## Na2Mn3Cl8 (R-3m)
GGA-PBE results
volume: 25 Å³ per atom
experiment: volume 24.19 Å³/atom (diffraction)

## TlI (Cmcm)
r²SCANh results
volume: 40 Å³ per atom
experiment: volume 38.86 Å³/atom (diffraction)

## CrMo$_2$B$_2$ (P4/mbm)
GGA-PBE results
volume: 11 Å³ per atom

## KLa2VO5 (I4/mcm)
GGA-PBE results
volume: 16 Å³ per atom

## Tl$_2$PtC$_4$N$_4$ (P$\bar{1}$)
r²SCAN results
volume: 22 Å³ per atom
experiment: Tl2PtC4N4 (P21/c): volume 19.66 Å³/atom (diffraction)

## RhFeCa$_3$O$_6$ (R$\bar{3}$c)
r²SCAN+U results
volume: 12 Å³ per atom
experiment: volume 11.94 Å³/atom (diffraction)

## KCaFe4As4 (P4/mmm)
r²SCAN results
volume: 20 Å³ per atom

## HgBrCl (P2$_1$/c)
r²SCAN+rVV10 results
volume: 29 Å³ per atom